layered perovskite La2Ti2O7 (space group P21, No. 4)
functional: RPBE
remark: of the electrons alone, at long wavelengths
real part of the refractive index: 2.30
double refraction: 0.141

scheelite CaWO4, based on the r2SCAN crystal structure
functional: r2SCAN with independent particles and r2SCAN's gap, at long wavelengths
real part of the refractive index: 2.06
double refraction: 0.0484
expt.: refractive index 1.94 (at 420 nm), size of the birefringence 0.016 (scheelite, at 589 nm, natural)

orthorhombic BeAl2O4 (space group Pnma, No. 62)
functional: r²SCAN
remark: of the electrons alone, at long wavelengths
real part of the refractive index: 1.73
double refraction: 0.00712
expt.: refractive index 1.74 (chrysoberyl, at 589 nm, birefringent), size of the birefringence 0.009 (chrysoberyl, single crystal, natural gem)

hexagonal perovskite Ba5Nb4O15
functional: BLYP
remark: of the electrons alone, at long wavelengths
real part of the refractive index: 2.20
double refraction: 0.146

orthorhombic CuGeO3, lattice parameters and atomic positions from r2SCAN+rVV10
functional: r2SCAN+rVV10 with independent particles and HSE06's gap, at 589 nm
real part of the refractive index: 1.94
double refraction: 0.182

niter (KNO3)
functional: revPBE
remark: of the electrons alone, at long wavelengths
real part of the refractive index: 1.39
double refraction: 0.155
expt.: refractive index 1.335 (at 589 nm, lower of two listed indices), size of the birefringence 0.172 (niter, single crystal, at 589 nm)

cubic CdIn2S4 (space group Fd-3m, No. 227)
functional: GGA-PBEsol
remark: of the electrons alone, at long wavelengths
real part of the refractive index: 2.71
double refraction: 0.000
expt.: refractive index 2.55

chalcopyrite CdSnP2
functional: HSE06
remark: of the electrons alone, at long wavelengths
real part of the refractive index: 3.12
double refraction: 0.0392
expt.: refractive index 3.1 (chalcopyrite, at 1600 nm)

orthorhombic BaSm2ZnO5 (space group Pnma, No. 62)
functional: BLYP
remark: of the electrons alone, at long wavelengths
real part of the refractive index: 2.12
double refraction: 0.0326

HoFeO3 perovskite, using the r²SCAN-D3 relaxed structure
functional: HSE06
remark: on the structure from r²SCAN+D3, of the electrons alone, at long wavelengths
real part of the refractive index: 2.23
double refraction: 0.0547
expt.: size of the birefringence 0.042 (orthorhombic perovskite, at 633 nm)

alpha-CsCl, lattice parameters and atomic positions from r2SCAN+rVV10
functional: r2SCAN+rVV10 with independent particles and HSE06's gap, at long wavelengths
real part of the refractive index: 1.69
double refraction: 0.000
expt.: refractive index 1.626 (cubic, at 1000 nm)

alpha-ZnMoO4
functional: r²SCAN
remark: of the electrons alone, at long wavelengths
real part of the refractive index: 1.88
double refraction: 0.0630

yttrium iron garnet (Y3Fe5O12)
functional: HSEsol
remark: of the electrons alone, at long wavelengths
real part of the refractive index: 2.16
double refraction: 0.000
expt.: refractive index 2.22 (single crystal, at 1153 nm)

zincospiroffite (Zn2Te3O8)
functional: revPBE
remark: it relaxed far from the starting structure; of the electrons alone, at long wavelengths
real part of the refractive index: 1.92
double refraction: 0.344

rutile MgF2 (space group P42/mnm, No. 136)
functional: r2SCAN0
remark: of the electrons alone, at long wavelengths
real part of the refractive index: 1.37
double refraction: 0.0116
expt.: refractive index 1.389 (polycrystal, at 587.6 nm, hot-pressed), size of the birefringence 0.012 (single crystal, green light, optically positive)

K2Mo3O10 (space group C2/c), on the r2SCAN+D4 structure
functional: r²SCAN
remark: of the electrons alone, at long wavelengths
real part of the refractive index: 1.79
double refraction: 0.0878

Ni3(BO3)2 kotoite
functional: revPBE
remark: of the electrons alone, at long wavelengths
real part of the refractive index: 2.47
double refraction: 0.126

xenotime TbPO4, lattice parameters and atomic positions from r2SCAN+rVV10
functional: r²SCAN
remark: of the electrons alone, at long wavelengths
real part of the refractive index: 1.77
double refraction: 0.0979
expt.: refractive index 1.677 (at 589 nm, in the basal plane)

chalcopyrite ZnSiAs2
functional: r2SCAN0
remark: of the electrons alone, at long wavelengths
real part of the refractive index: 3.07
double refraction: 0.0200
expt.: refractive index 3.19 (chalcopyrite, at 10600 nm)

monoclinic GaTe
functional: PBE+D3
remark: of the electrons alone, at long wavelengths
real part of the refractive index: 3.37
double refraction: 0.187

α-Na2MoO4
functional: r²SCAN
remark: of the electrons alone, at long wavelengths
real part of the refractive index: 1.68
double refraction: 0.000
expt.: refractive index 1.714 (powder, at 589 nm, grain immersion)

wurtzite ZnO (space group P63mc, No. 186)
functional: r2SCAN+D3
remark: of the electrons alone, at long wavelengths
real part of the refractive index: 2.09
double refraction: 0.0143
expt.: refractive index 2.01 (average index), size of the birefringence 0.016 (zincite, at 589 nm, uniaxial positive)

sphalerite-type CdTe
functional: r2SCAN0
remark: of the electrons alone, at long wavelengths
real part of the refractive index: 2.56
double refraction: 0.000
expt.: refractive index 2.75 (below the absorption edge)

ReO3-type ScF3
functional: revPBE+D3
remark: of the electrons alone, at long wavelengths
real part of the refractive index: 1.49
double refraction: 0.000
expt.: refractive index 1.401 (at 589 nm, only one index listed)

tetragonal MgTa2O6 (space group P42/mnm, No. 136)
functional: HSE06+D3
remark: of the electrons alone, at long wavelengths
real part of the refractive index: 2.09
double refraction: 0.0920
expt.: refractive index 2.07 (in the basal plane, direct focusing in a polarizing microscope)

rock-salt LiH, based on the r2SCAN crystal structure
functional: r2SCAN with independent particles and HSE06's gap, at long wavelengths
real part of the refractive index: 1.91
double refraction: 0.000
expt.: refractive index 1.9847 (at 589.2 nm, 298 K, prism refraction)

orthorhombic CaNb2O6 (space group Pbcn, No. 60), based on the r2SCAN crystal structure
functional: r2SCAN with independent particles and r2SCAN's gap, at 589 nm
real part of the refractive index: 2.28
double refraction: 0.0939
expt.: refractive index 2.07 (along a, alpha index)

orthorhombic CaGa2O4 (space group Pna21, No. 33)
functional: r2SCANh
remark: of the electrons alone, at long wavelengths
real part of the refractive index: 1.78
double refraction: 0.0410
expt.: CaGa2O4 (phase not stated): refractive index 1.751 (at 589 nm, least principal value)

rhombohedral LiNbO3 (space group R3c, No. 161), based on the r2SCAN crystal structure
functional: r2SCAN with independent particles and r2SCAN's gap, at 589 nm
real part of the refractive index: 2.38
double refraction: 0.126
expt.: refractive index 2.286 (single crystal, n0), size of the birefringence 0.09 (single crystal, at 589 nm)

rock-salt LiBr (space group Fm-3m, No. 225)
functional: LDA
remark: of the electrons alone, at long wavelengths
real part of the refractive index: 1.92
double refraction: 0.000
expt.: refractive index 1.778 (cubic, single crystal, at 1000 nm, 298 K)

LiYbW2O8 (space group P2/c)
functional: B3LYP
remark: of the electrons alone, at long wavelengths
real part of the refractive index: 1.97
double refraction: 0.0917

scheelite LiGdF4
functional: revPBE
remark: of the electrons alone, at long wavelengths
real part of the refractive index: 1.54
double refraction: 0.0439